DFT results

Task: estimate the DFT (PBEsol) result for Hf3CrN4 (space group R-3m).
Answer: magnetic moment 0.23 μB per atom

Q: What does DFT (PBEsol) give for Sb4MnSe8 (space group No. 166) (+1.6% (0001) biaxial strain)?
A: The magnetic moment is 0.29 μB per atom.

Experimentally, Ni2MnSb (Fm-3m) has a saturation moment per atom of 0.925 μB (low-temperature magnetization).
Q: What does r2SCAN meta-GGA give for Heusler Ni2MnSb?
A: The magnetic moment is 1.06 μB per atom.

Task: estimate the r2SCAN meta-GGA result for magnesium nickel gallium oxide (Mg2NiGaO6) (space group No. 146) ((0001) biaxial strain, ε∥ = +1%, ε⊥ = 0).
Answer: magnetic moment 0.10 μB per atom

Q: What does PBEsol+SOC give for FeSiAl (space group No. 107)?
A: The magnetic moment is 0.30 μB per atom.

Task: estimate the r2SCAN meta-GGA result for europium tin zinc telluride (Eu3SnZnTe5) (space group No. 160) (-1.5% (0001) biaxial strain).
Answer: magnetic moment 2.10 μB per atom

Q: What does r2SCAN meta-GGA give for Co5Al intermetallic (space group No. 189) (at p = 4 GPa)?
A: The magnetic moment is 1.39 μB per atom.

Task: estimate the PBEsol+SOC result for MnMoPtNi (space group Pmmm) (remark: doubtful).
Answer: magnetic moment 0.28 μB per atom

Task: estimate the HSEsol result for Fe5Co6Ga intermetallic (space group No. 65) (shear strain of +2.25% between the [001] and [010] directions).
Answer: magnetic moment 2.08 μB per atom

Q: What does r2SCAN meta-GGA give for Ir3Co5 intermetallic (space group No. 25)?
A: The magnetic moment is 1.31 μB per atom.

Task: estimate the LDA+U result for strontium copper fluoride (Sr2CuF6) (space group No. 64).
Answer: magnetic moment 0.11 μB per atom

Task: estimate the DFT (PBEsol) result for Sc4IrCoAu2 intermetallic (space group No. 166).
Answer: magnetic moment 0.06 μB per atom